Calculated properties

PBEsol run on cubic zinc difluoride (Fm3̄m, #225) finished: volume per atom = 10 Å³ per atom; vs observed: ZnF2 (P42/mnm): volume = 11.55 Å³/atom (diffraction)
PBEsol run on CoPdNi5 (Imm2) finished: volume per atom = 11 Å³ per atom
SevenNet-l3i5 (machine-learned potential) run on hexagonal GeRhSc (P6̄2m, #189), +1.6% [112̄0] uniaxial strain finished: volume per atom = 17 Å³ per atom
PBEsol run on Mg2V2O7 (P-1), +0.5% uniaxial strain along [010] finished: volume per atom = 12 Å³ per atom; vs observed: unstrained Mg2V2O7 (P-1): volume = 12.13 Å³/atom (diffraction)
PET-OMat-S+D3(BJ) (machine-learned potential) run on monoclinic ordered Rb₀.₄Na₀.₆Br (C2/m, #12), -0.5% [001] uniaxial strain finished: volume per atom = 32 Å³ per atom
r2SCAN run on hexagonal BaRh₃Sn₂ (P6/mmm, #191) finished: volume per atom = 21 Å³ per atom
PET-OMat-S (machine-learned potential) run on triclinic CoNiPt₂ (P1̄, #2) finished: volume per atom = 13 Å³ per atom
r2SCAN run on cubic Cl₆CsNaRbY (F4̄3m, #216) finished: volume per atom = 30 Å³ per atom
PBEsol run on orthorhombic calcium orthostannate (Pbam, #55), under biaxial strain of +3% in the (100) plane finished: volume per atom = 13 Å³ per atom; vs observed: unstrained Ca2SnO4 (Pbam): volume = 13.02 Å³/atom (diffraction)
PBEsol run on Ti3Co2PtSi3 (Cm), +1% uniaxial strain along [001] finished: volume per atom = 15 Å³ per atom
rSCAN run on pyrite-type magnesium ditelluride finished: volume per atom = 30 Å³ per atom; vs observed: volume = 28.89 Å³/atom (diffraction)
r2SCAN run on L12 Fe₃Pt, under biaxial strain of +0.5% in the (111) plane finished: volume per atom = 13 Å³ per atom; vs observed: unstrained Fe3Pt (Pm-3m): volume = 14.49 Å³/atom (diffraction)
PET-OMat-S (machine-learned potential) run on cubic CoLaZn₃ (Pm3̄m, #221), at 10 GPa finished: volume per atom = 18 Å³ per atom
LDA run on cubic PdSi₂ (Fm3̄m, #225) finished: volume per atom = 16 Å³ per atom
SevenNet-0 (machine-learned potential) run on tetragonal HgK₂SiTe₄ (P4/nbm, #125), ordering with P4̄2m symmetry, 100% of pairs unlike finished: volume per atom = 35 Å³ per atom
GFN1-xTB (tight binding) run on rhombohedral ordered InP₀.₈Sb₀.₂ (R3m, #160) finished: volume per atom = 28 Å³ per atom
r2SCAN run on Pb2ZnS3 (Amm2) finished: volume per atom = 24 Å³ per atom
r2SCAN run on monoclinic Nb₂PdTa₈ (C2/m, #12), +1.6% [010] uniaxial strain finished: volume per atom = 18 Å³ per atom
PET-OMat-S+D3(BJ) (machine-learned potential) run on monoclinic C₆FI₂N₃O₆ (C2, #5), at 0.5 GPa finished: volume per atom = 15 Å³ per atom
PET-MAD-S 1.6+D3(BJ) (machine-learned potential) run on rhombohedral ordered Mg₀.₅Zn₀.₅Se (R3m, #160), under biaxial strain of +1.6% in the (101̄0) plane finished: volume per atom = 24 Å³ per atom
r2SCAN run on cubic Cs₂I₆Nb (Fm3̄m, #225), under biaxial strain of -2.4% in the (110) plane finished: volume per atom = 43 Å³ per atom
r2SCAN run on orthorhombic Al₂Fe₆Pb₃Sn (Imm2, #44), at 9 GPa finished: volume per atom = 17 Å³ per atom
PET-OMAD-S (machine-learned potential) run on orthorhombic NiPb₂Sr (Cmcm, #63) finished: volume per atom = 26 Å³ per atom
PBEsol run on Tl3SeO4F (I4/mcm), -1.2% uniaxial strain along [001] finished: volume per atom = 18 Å³ per atom